r2SCAN meta-GGA gives Tb11Ni4In9 [Cmmm] a volume of 23.6 Å³ per atom.
r2SCAN+U gives LiBa2ScO4 [P4/mmm] a volume of 17.0 Å³ per atom.
r2SCAN meta-GGA predicts that Zn2V2O7 [P-1] has a volume of 12.3 Å³ per atom. Measurements on Zn2V2O7 (C2/m) find a volume of 12.71 Å³/atom (diffraction).
r2SCAN meta-GGA predicts that ordered BeSn0.5Ge0.5P2 [I-4] has a volume of 18.7 Å³ per atom.
r2SCAN meta-GGA predicts that La7Ga16WO36 [Cm] has a volume of 12.8 Å³ per atom.
r2SCAN meta-GGA predicts that Hf4ZnGa11 [P4mm] has a volume of 16.6 Å³ per atom.
r2SCAN meta-GGA predicts that TcCo2In8 [Cmmm] has a volume of 21.9 Å³ per atom.
r2SCAN meta-GGA predicts that Mn4N3 [I4/mmm] has a volume of 10.1 Å³ per atom.
r2SCAN meta-GGA gives Nb4N5 [I4/m] a volume of 11.2 Å³ per atom. In experiments on it, the volume is 11.28 Å³/atom (diffraction).
HSEsol gives ordered BeSiSb1.875As0.125 [C2] a volume of 23.5 Å³ per atom.
r2SCAN+rVV10 predicts that La3RhSb [Pnma] has a volume of 30.1 Å³ per atom.
GGA-PBEsol predicts that UIrGa5 [P4/mmm] has a volume of 17.6 Å³ per atom. Measurements on it find a volume of 17.96 Å³/atom (diffraction).
r2SCAN+U predicts that Sr16ZnCr7Sb8O48 [I4/m] has a volume of 12.3 Å³ per atom.
r2SCAN+U+rVV10 predicts that CoAs2O6 [P-31m] has a volume of 9.8 Å³ per atom.
r2SCAN meta-GGA gives Y2GaGe2 [Immm] a volume of 21.5 Å³ per atom.
r2SCAN meta-GGA gives rocksalt ScS [Fm-3m] a volume of 17.7 Å³ per atom. As measured, ScS (Fm-3m) has a volume of 17.23 Å³/atom (diffraction).
r2SCAN meta-GGA gives WIr31 [Pm-3m] a volume of 14.2 Å³ per atom.
r2SCAN0 predicts that Sr23Ca8GaO32 [P4/mmm] has a volume of 16.0 Å³ per atom.
r2SCAN+rVV10 gives Bi3TeS6 [P21/m] (ISPIN = 1) a volume of 25.9 Å³ per atom.
r2SCAN meta-GGA gives TiHg [P4/mmm] a volume of 18.6 Å³ per atom. In the lab, it shows a volume of 18.29 Å³/atom (diffraction).
r2SCAN meta-GGA gives HfTa3Ga2 [Fmm2] a volume of 17.3 Å³ per atom.
r2SCAN+rVV10 predicts that RbCaAs [P4/nmm] has a volume of 34.4 Å³ per atom.
r2SCAN+rVV10 predicts that CsCaBr3 [Pnma] has a volume of 35.0 Å³ per atom.
r2SCAN meta-GGA gives Ti7MoCo16Ge8 [Fm-3m] a volume of 12.3 Å³ per atom.